Computed values

alpha-SnSe in Pnma, sheet, 3 layers; DFT (LDA); ionization energy: 4.6 eV [lab value: SnSe (orthorhombic (GeS-type, Pnma)): ionisation energy 4.92 eV ((100) face, XPS secondary cut-off)]
GeSiC2 in I-42d, No. 122, (110) slab, 11.1 Å film with H-terminated surfaces; HSE06@PBE; ionization energy: 5.4 eV
BaSrCa2N2Cl2 in R3m, No. 160, S_Cl (next to 3 Ca and 3 Sr), site fraction 1/8; SevenNet-l3i5 (machine-learned potential); energy of substitution: 0.9 eV
cadmium zinc selenide (CdZnSe2) in R3m, No. 160, neutral Cd_Zn, biaxially strained by +2% in the (0001) plane ({111} in cubic notation), cell of 28 atoms, elemental reference states; PBE+D3 (remark: doubtful: it includes the strain energy of another functional's geometry); defect formation enthalpy ΔHf: 0.0 eV
CaCdZn2Br8 in P-1; RPBE+D3; computed Eg: 3.1 eV
GaAlN2 in P3m1, neutral Al-on-Ga antisite (site 2 of 3), 48-atom cell; DFT-PBE; average outward breathing displacement of the defect's nearest neighbours: -0.052 Å; maximum host-atom displacement: 0.062 Å
sodium nickel oxide (Na2NiO2) in C2/m, No. 12, Au_Ni, site fraction 1/7; AM05+U; total spin moment per cell: 0.999 μB; maximum spin magnetic moment on a single atom: 0.396 μB
orthorhombic GeSe, two-dimensional (2D) nanosheet, 1-layer; DFT (LDA); computed Eg: 0.8 eV [lab value: GeSe (Pnma): band gap 1.26 eV (nanostructure, 4 layers, diffuse reflectance)]
MgZnSi2As4 in I-4, No. 82, Ga_Si (site 1 of 2), x_Ga = 12.5%; DFT-PBEsol; computed maximum bandgap in the neighbourhood of the Fermi energy: 1.093 eV; computed occupied-unoccupied gap: 0.000 eV
HfZrS3Se in P3m1, As substituting for Se (next to 3 Hf), 1 in 6; MACE-MPA-0+D3(BJ) (machine-learned potential); energy of substitution: 2.1 eV
YB4 in P4/mbm; DFT (LDA); cell volume per atom: 10 Å^3/atom [lab value: volume 10.16 Å³/atom (diffraction)]
zirconium boride (ZrB12) in Fm-3m, No. 225, (001) slab, thickness t = 3.7 Å; DFT-PBEsol; D(E) averaged from about 0.2 eV below to about 0.2 eV above EF: 0.443 states/eV per atom
zirconium tantalum niobium nitride (ZrTaNb2N4) in P3m1, No. 156, Sb_Ta, site fraction 1/4; DFT-PBEsol; length of lattice vector a: 3.022 Å; c lattice constant: 11.08 Å; average distance from the dopant site to its 6 nearest neighbors: 2.358 Å; volume change per atom: 2.186 %
GeAsSe in Pnna, No. 52; r2SCAN+D3(BJ) (remark: doubtful); electron effective mass: 0.69 mₑ
ZrNCl in R-3m, sheet, 1 layer; DFT-HSE06; ionization energy: 7.4 eV
orthorhombic NiSi in Pnma, No. 62, (100) slab, thickness t = 10.4 Å; DFT-PBEsol (remark: doubtful: it includes the strain energy of another functional's geometry); specific surface energy: 2.4 J/m2